DFT results

Within hybrid DFT (HSE06), substitutional Sn on the Al site (SnAl) in orthorhombic Ga3AlPSb3 (Pmm2, orthorhombic) (1-in-4 replacement) is found to have a theoretical largest gap near E_F of 0.579 eV and a theoretical HOMO-LUMO energy gap ΔE_HL of 0.000 eV.

Within mBJ, BaTiO3 (Pm) is found to have a theoretical largest gap near E_F of 2.725 eV and a theoretical HOMO-LUMO energy gap ΔE_HL of 2.725 eV. In the lab, BaTiO3 (P4mm) shows a band gap of 3.1 eV (bulk).

Substitutional Cd on the Li site (CdLi) in trigonal NaLi2LaP2 (P-3m1, trigonal) (1-in-18 replacement) was studied in optB88-vdW, where its theoretical largest gap near E_F equals 0.827 eV and its theoretical HOMO-LUMO energy gap ΔE_HL equals 0.000 eV.

Within vdW-DF-C09, hexagonal Rb6HgS4 (P6_3mc, hexagonal) is found to have a theoretical largest gap near E_F of 1.590 eV and a theoretical HOMO-LUMO energy gap ΔE_HL of 1.590 eV.

Substitutional Fe on the Cu site (FeCu) in rhombohedral ScCuO2 (1-in-7 replacement) was studied in r²SCAN+rVV10 (remark: doubtful: the run may have ended in a false, metastable or unconverged electronic or spin state), where its theoretical largest gap near E_F equals 0.826 eV and its theoretical HOMO-LUMO energy gap ΔE_HL equals 0.000 eV. Measurements on undoped ScCuO2 (3-layer polytype, R-3m) find an optical gap of 3.88 eV (powder, UV-vis absorption spectra).

Within HSE12, substitutional N on the O site (NO) (site 1 of 4) in monazite-type lanthanum chromate(V) (1-in-16 replacement) (remark: doubtful) is found to have a theoretical largest gap near E_F of 3.019 eV.

A neutral Te vacancy (site 1 of 2) in Ge4SSeTe2 (R3m) (32-atom cell) was studied in hybrid DFT (HSE06), where its theoretical largest gap near E_F equals 0.651 eV and its theoretical HOMO-LUMO energy gap ΔE_HL equals 0.651 eV.

Substitutional Sr on the Hf site (SrHf) in CdI2-type hafnium disulfide (1-in-9 replacement) was studied in DFT (LDA), where its theoretical largest gap near E_F equals 1.099 eV and its theoretical HOMO-LUMO energy gap ΔE_HL equals 0.000 eV. Measurements on undoped HfS2 (P-3m1) find a band gap of 1.9 eV.